Within DFT (r2SCAN), Mo2RhPt in P4/mmm is found to have an a-axis length of 3.840 Å, a c lattice constant of 4.031 Å, a ρ$_{calc}$ of 13.69 g/cc and a nearest-neighbor distance averaged over all atoms of 2.715 Å.
MgBe$_{3}$S$_{2}$Te$_{2}$ in R3m was studied in DFT (r2SCAN), where its frequency of the lowest Γ-point optical mode (negative values denote imaginary frequencies) equals 37.85 cm^-1.
Within DFT (PBEsol), RbKAuAs in P2$_{1}$/m (-0.75% biaxial strain in the (010) plane) is found to have a volume of 30.0 A^3/atom.
Within PET-OMAD-S (machine-learned potential), ordered Sc$_{0.8}$In$_{0.2}$N in I4/m (remark: without LO-TO splitting) is found to have a highest-frequency Γ mode without LO–TO splitting of 550 cm^-1.
AgInTe$_{2}$ in I-42m (-0.5% biaxial strain in the (110) plane) was studied in GW (G0W0 from r²SCAN), where its computed band gap equals 1.84 eV. As measured, unstrained AgInTe2 (I-42d) has a band gap of 0.96 eV.
Within PBEsol+D3, AgBiF$_{4}$ in I4$_{1}$/amd is found to have a ΔH$_{f}$ of -2.03 eV/atom.
ordered MgS$_{0.25}$Te$_{0.75}$ in Cm (+2% biaxial strain in the (001) plane) was studied in DFT-LDA, where its volume equals 30.3 A^3/atom.
Within DFT-LDA, RuIr$_{2}$ in I4/mmm is found to have a density of states N(E) averaged over approximately E$_{F}$ ± 0.2 eV of 0.842 states/eV per atom and an average v$_{F}$ of 6.444 10⁵ m/s.